Calculated properties

According to HSE06@PBE, BaSnS₂ (P2₁/c) has a computed E_gap of 2.33 eV. Experimentally, it has a band gap of 2.4 eV (monoclinic). At the PBE level, NiFe (P4/mmm) shows a magnetic moment per atom of 1.57 μB/atom. In experiments on Fe0.5Ni0.5 (alloy, Fm-3m), the saturation moment per atom is 1.65 μB (magnetisation). According to HSE06@PBE, the (110) surface of zinc-blende SiGe (F-43m) (17.7 Å film, hydrogen-capped) has an ionization energy of 4.76 eV. At the PBE level, CSi₄ (C2/m) shows an electronic DOS in a window of about ±0.4 eV centered on the Fermi energy of 0.312 states/eV per atom.